Computed values

Br substituting for S (site 2 of 6) in Hg2Zn5S6Te (space group R3m) (1 in 18) was studied in r2SCAN meta-GGA (remark: doubtful: the moment doesn't fit the electron count, so bands are partly filled on this k-mesh), where its total spin magnetic moment of the cell equals 0.556 μB and its maximum local spin moment equals 0.033 μB.
Co12 Ga1 Si6 Zr2 (space group Pm, #6) (near configuration) was studied in DFT (PBEsol), where its energy of the pair relative to the two isolated defects equals 0.422 eV.
Within HSE06 hybrid DFT, Ge1 La3 Se2 (space group Immm, #71) is found to have a density of states N(E) averaged over approximately EF ± 0.4 eV of 0.289 states/eV per atom.
An atomically thin sheet of Se1 Ta2 (space group P4/nmm, #129) (3L) was studied in rVV10, where its energy of cleavage equals 0.63 J m-2.
The (11-20) surface plane of O1 Sr1 Te1 Zn1 (space group P6_3mc, #186) (8.3 Å slab) was studied in N12 (remark: doubtful: it includes the strain energy of another functional's geometry), where its surface energy σ equals 0.37 J m-2.
The (110) surface plane of Hf1 Mn2 Nb1 (space group Fm-3m, #225) (6.5 Å slab) was studied in HSE06 hybrid DFT, where its theoretical bandgap equals 0.00 eV.
Ag1 Co2 Sc5 (space group Fmmm, #69) was studied in DFT (PBEsol), where its density of states N(E) averaged over approximately EF ± 0.4 eV equals 1.011 states/eV per atom.
Within LAK, the (11-20) surface of CdInSbSe (space group R3m) (13.4 Å film) is found to have an ionization potential of 5.12 eV.
GeTe (space group P3m1) was studied in MS0, where its theoretical bandgap equals 0.00 eV. When GeTe (distorted rock salt, R3m) is measured, the band gap is 0.6 eV.
Within optB86b-vdW, the (11-20) surface plane of As1 Cu1 Ge1 S1 (space group R3m, #160) (9.6 Å slab) is found to have a theoretical bandgap of 0.18 eV.
The (100) surface plane of Ba1 P4 Pd2 (space group I4/mmm, #139) (3.4 Å slab) was studied in r2SCAN+rVV10 (remark: doubtful), where its density of states N(E) averaged over approximately EF ± 0.2 eV equals 0.328 states/eV per atom.
Mo1 N2 V1 (space group P-6m2, #187) was studied in DFT (PBEsol), where its ΔEf equals -0.96 eV per atom.